Calculated properties

When BGGS (BaGa2GeS6) (P1) is calculated with HSE06, the ΔH_f is -1.06 eV per atom.
We ran r²SCAN+rVV10 on Cs3OI (P63/mmc) and found that its ΔH_f is -1.50 eV per atom.
When Pd3Se2 (R32) is calculated with r²SCAN, the ΔH_f is -0.31 eV per atom.
We ran revTPSS on YNi6Zn6 (Immm) and found that its ΔH_f is -0.29 eV per atom.
We ran r²SCAN on BP (Fm-3m) and found that its ΔH_f is 0.72 eV per atom. As measured, BP (F-43m) has a formation enthalpy of -115.5 kJ/mol (298 K, fluorine combustion calorimetry).
When POBr2F (P21/c) is calculated with HSE06+D3, the ΔH_f is -1.39 eV per atom.
When germanium(II) selenide (GeSe) (R-3m) is calculated with r²SCAN, the ΔH_f is -0.23 eV per atom. In the lab, GeSe (Pnma) shows a formation enthalpy of -50.3 kJ/mol (298.15 K, fluorine combustion calorimetry).
When Gd3As2Te (C2/m) is calculated with r²SCAN, the ΔH_f is -1.74 eV per atom.
We ran HSE06 on GdV2O4 (Pnma) and found that its ΔH_f is -2.95 eV per atom.
We ran r²SCAN on Ir3Si2 (P-6m2) and found that its ΔH_f is -0.18 eV per atom.
We ran r²SCAN on Sr2Al2O5 (Ima2) and found that its ΔH_f is -3.21 eV per atom.
When Ca2Sb (I4/mmm) is calculated with r²SCAN+rVV10, the ΔH_f is -1.07 eV per atom.
We ran r²SCAN on TaMnPt6 (P4/mmm) and found that its ΔH_f is -0.68 eV per atom.
We ran r²SCAN on V2GaN (P63/mmc) and found that its ΔH_f is -0.86 eV per atom.
We ran HSEsol on K2MgSiSe4 (I-42m) and found that its ΔH_f is -1.16 eV per atom.
We ran r²SCAN+rVV10 on MgCd2S3 (Cmc21) and found that its ΔH_f is -1.07 eV per atom.